Formula  Symmetry  measured  Method  Remark  Result
Ni3S4  Fd-3m  a = 9.48 Å  revPBE+D3  D3 may have made this false  a-axis length 9.329 Å
Cs2Sb  Pnma  a = 15.985, b = 6.319, c = 10.995 Å (diffraction, on the paper's own axes)  HSE06  it relaxed far from the starting structure  a-axis length 16.527 Å; b-axis length 6.522 Å; cell parameter along the c axis 11.141 Å
IrSb3  Im-3  a = 9.247 Å (skutterudite, polycrystal, Rietveld X-ray diffraction)  OFR2  -  a-axis length 9.275 Å
alpha-AlCe3  -  a = 7.05, c = 5.462 Å (α, A3)  LAK  -  a-axis length 7.089 Å; cell parameter along the c axis 5.575 Å
Cu3SbSe3  Pnma  a = 7.981, b = 10.604, c = 6.834 Å (powder, X-ray diffraction, on the paper's own axes)  HSEsol  -  a-axis length 7.948 Å; b-axis length 10.531 Å; cell parameter along the c axis 6.768 Å
CoF2  P42/mnm  a = 4.7, c = 3.19 Å (rutile)  optB86b-vdW  -  a-axis length 4.675 Å; cell parameter along the c axis 3.198 Å
1T-Te2Ti  P-3m1  a = 3.76, c = 6.52 Å (CdI2 type)  r2SCAN  -  a-axis length 3.804 Å; cell parameter along the c axis 6.898 Å
GdSi  Pnma  a = 7.973, b = 3.858, c = 5.753 Å (diffraction, on the paper's own axes)  PBE+D3  -  a-axis length 7.916 Å; b-axis length 3.816 Å; cell parameter along the c axis 5.686 Å
α-CaF2  -  a = 5.46 Å (fluorite, 298 K)  PBE  -  a-axis length 5.505 Å
Ba3ClO10P3  Pca21  a = 14.277, b = 5.597, c = 14.159 Å (293 K, diffraction, on the paper's own axes)  PBE  -  a-axis length 14.467 Å; b-axis length 5.661 Å; cell parameter along the c axis 14.388 Å
Si2Y  P6/mmm  a = 3.83, c = 4.14 Å (diffraction)  vdW-DF3-opt2  -  a-axis length 4.088 Å; cell parameter along the c axis 3.922 Å
antifluorite BBe2  -  a = 4.67 Å (cubic)  revTPSS  -  a-axis length 4.558 Å